First-principles data

When AgNCO (space group R-3) (at 4 GPa) is calculated with r2SCAN meta-GGA, the volume is 14.6 Å³ per atom. Experimentally, AgNCO (R-3) at ambient pressure has a volume of 16.27 Å³/atom (diffraction).
We ran r2SCAN meta-GGA on Ga3Al3P5As (space group P3m1) and found that its volume is 20.8 Å³ per atom.
We ran HSE06 hybrid DFT on SrLiSb (space group P-6m2) and found that its volume is 28.7 Å³ per atom. Experiment gives SrLiSb (Pnma) a volume of 27.29 Å³/atom (diffraction).
We ran r2SCAN meta-GGA on Ruddlesden-Popper Ba2SnO4 (space group I4/mmm) (+4.5% uniaxial strain along [100]) and found that its volume is 16.9 Å³ per atom. When unstrained Ba2SnO4 (I4/mmm) is measured, the volume is 16.17 Å³/atom (diffraction).